Tl4CdHgSi2Te8 (space group P-42m) was studied in HSE06 hybrid DFT (remark: doubtful: it includes the strain energy of another functional's geometry), where its ΔEf equals -0.32 eV atom⁻¹.
Within DFT (PBEsol), CeGa (space group Cmcm, no. 63) (under biaxial strain of +1% in the (001) plane) is found to have a net spin moment of 0.45 μ_B/atom.
TaPd (space group P4/nmm) was studied in HSE06 hybrid DFT, where its D(E) averaged from about 0.2 eV below to about 0.2 eV above EF equals 0.354 states/eV per atom and its Fermi-surface average of vF equals 6.715 10⁵ m/s.
Within TPSS, InB₃N₄ (space group Amm2, no. 38) (under biaxial strain of +1.5% in the (010) plane) is found to have a calculated minimum direct band gap of 0.682 eV.
Within OFR2, L12 ZrPt₃ (remark: doubtful) is found to have a Fermi-surface average of vF of 3.727 10⁵ m/s.
HfZrPtCo (space group F-43m, no. 216) was studied in MACE-MPA-0 (machine-learned potential), where its cell volume per atom equals 17.5 A^3/atom.
Within HSE06 hybrid DFT, AuHg2AlS4 (space group I-42m) (on the lattice of AgHg2AlS4) is found to have a calculated minimum direct band gap of 0.954 eV.
Co₂Sn₃Pb (space group Pn-3m, no. 224) was studied in PET-OMat-S (machine-learned potential), where its compression modulus equals 78 GPa.
Pt₅Cu (space group P-62m, no. 189) was studied in DFT (PBEsol), where its D(E) averaged from about 0.2 eV below to about 0.2 eV above EF equals 1.585 states/eV per atom, its VRH shear modulus G equals 66.69 GPa, its modulus of elasticity (Hill average) equals 184.4 GPa, its C11 equals 388.8 GPa, its C12 equals 226.3 GPa and its C13 equals 190.4 GPa.
Rb2LiAsF6 (space group Fm-3m) (-1.2% uniaxial strain along [001]) was studied in DFT (PBEsol), where its energy relative to the unstrained structure equals 0.219 meV atom⁻¹ and its stress along the uniaxial loading direction (positive for tension) equals -0.408 GPa.
Mn₂Fe₃Co₂ (space group I4mm, no. 107) was studied in DFT (PBEsol) (remark: doubtful), where its calculated Eg equals 0.00 eV.
Within DFT (PBEsol), InMnGaH6 (space group P312) is found to have a calculated Eg of 0.00 eV.
Within HSE06 hybrid DFT, ScMnAsO (space group P4/nmm, no. 129) (magnetic moments in a 90° spiral) is found to have a maximum atom-resolved spin moment of 3.731 μ_B.
Within HSE06 hybrid DFT, Dy2O3 (space group P-3m1) (remark: doubtful) is found to have a calculated Eg of 5.15 eV. When Dy2O3 (Ia-3) is measured, the band gap is 4.8 eV.
ordered Cd₀.₂₅Hg₀.₂₅Zn₀.₅S (space group I-42m, no. 121) was studied in PET-MAD-S 1.6 (machine-learned potential), where its C44 equals 30.54 GPa, its ν_VRH equals 0.351, its polycrystalline P-wave velocity equals 4.234 km s⁻¹, its transverse elastic wave velocity in the polycrystal equals 2.028 km s⁻¹ and its Debye temperature from elastic constants equals 240.6 K.
Within HSE06+D3(BJ), C48H20I4 (space group P-1) is found to have a calculated minimum direct band gap of 2.754 eV.
AgCd2GaS4 (space group Pm) was studied in r2SCAN meta-GGA, where its mean bond length between the S site and its 4 nearest neighbours equals 2.495 Å.
Within TASK, B2PN (space group I-42d) is found to have a harmonic mean of the directional hole effective masses of 0.772 m₀.
Within DFT-LDA, V₂MoC₂ (space group Cmc2₁, no. 36) is found to have a calculated Eg of 0.00 eV.
Sc₃RhCo₂ (space group I4/mmm, no. 139) was studied in DFT (PBEsol), where its D(E) averaged from about 0.4 eV below to about 0.4 eV above EF equals 0.498 states/eV per atom and its maximum atom-resolved spin moment equals 0.000 μ_B.
Within HSE06 hybrid DFT, Cu₂CoS₃ (space group Pmmn, no. 59) is found to have a D(E) averaged from about 0.4 eV below to about 0.4 eV above EF of 0.248 states/eV per atom.
MgCuCl₃ (space group R-3, no. 148) was studied in PET-OMAD-S (machine-learned potential), where its cell volume per atom equals 21.2 A^3/atom.
Within GW (G0W0@r²SCAN), Y₄PdO₇ (space group C2/m, no. 12) is found to have a calculated Eg of 2.45 eV.
ordered SbGaS₀.₅Se₂.₅ (space group Cm, no. 8) (-1.5% uniaxial deformation along [001]) was studied in r²SCAN+D3(BJ), where its calculated minimum direct band gap equals 0.711 eV.
Within SevenNet-l3i5 (machine-learned potential), GdGa₂Sb (space group P4/mmm, no. 123) is found to have a cell volume per atom of 23.0 A^3/atom.
YAgCuIn (space group F-43m, no. 216) was studied in DFT (PBEsol), where its ΔEf equals -0.36 eV atom⁻¹.
Sc₂Ir₂Al (space group Immm, no. 71) was studied in PET-OMat-S (machine-learned potential), where its wavenumber of the lowest-lying optical phonon at the Brillouin zone centre (negative if imaginary) equals 99.49 cm^-1.
PbGe₂Si₅ (space group Pmm2, no. 25) (pressure: 4 GPa) was studied in r2SCAN meta-GGA (remark: doubtful: the k-mesh, or the interpolation on it, may be too coarse), where its n(589 nm) equals 4.677.
Within SevenNet-0 (machine-learned potential), CaCoCuSi2 (space group I-4m2) is found to have a VRH shear modulus G of 40.04 GPa, a modulus of elasticity (Hill average) of 106.7 GPa, a C11 of 154.5 GPa, a C12 of 76.45 GPa, a C13 of 85.74 GPa and a C33 of 154.6 GPa.
orthorhombic SrCuO₂ (-2% uniaxial deformation along [010]) was studied in DFT (PBEsol) (remark: doubtful), where its energy relative to the unstrained structure equals 2.348 meV atom⁻¹ and its stress along the uniaxial loading direction (positive for tension) equals -2.799 GPa.
Within DFT (PBEsol), fct CoPt (under +1.12% shear between [100] and [001]) is found to have a D(E) averaged from about 0.2 eV below to about 0.2 eV above EF of 1.099 states/eV per atom, a Fermi-surface average of vF of 3.845 10⁵ m/s, a spin polarisation in the vicinity of the Fermi level of -62.03 %, a maximum atom-resolved spin moment of 1.800 μ_B, an energy relative to the unstrained structure of 0.752 meV atom⁻¹ and a shearing stress (τ) of 1.688 GPa. In experiments on CoPt (P4/mmm), the ordered moment is 1.7 μB (for Co, on a powder).
Within HSE06 hybrid DFT, InBr (space group Pm-3m, no. 221) is found to have a ρ_calc of 5.082 g/cm^3, a mean nearest-neighbour distance of 3.457 Å, an a of 3.992 Å and a mean bond length between the In site and its 8 nearest neighbours of 3.457 Å. Measurements on InBr (orthorhombic, Cmcm) find a density of 4.96 g/cm³.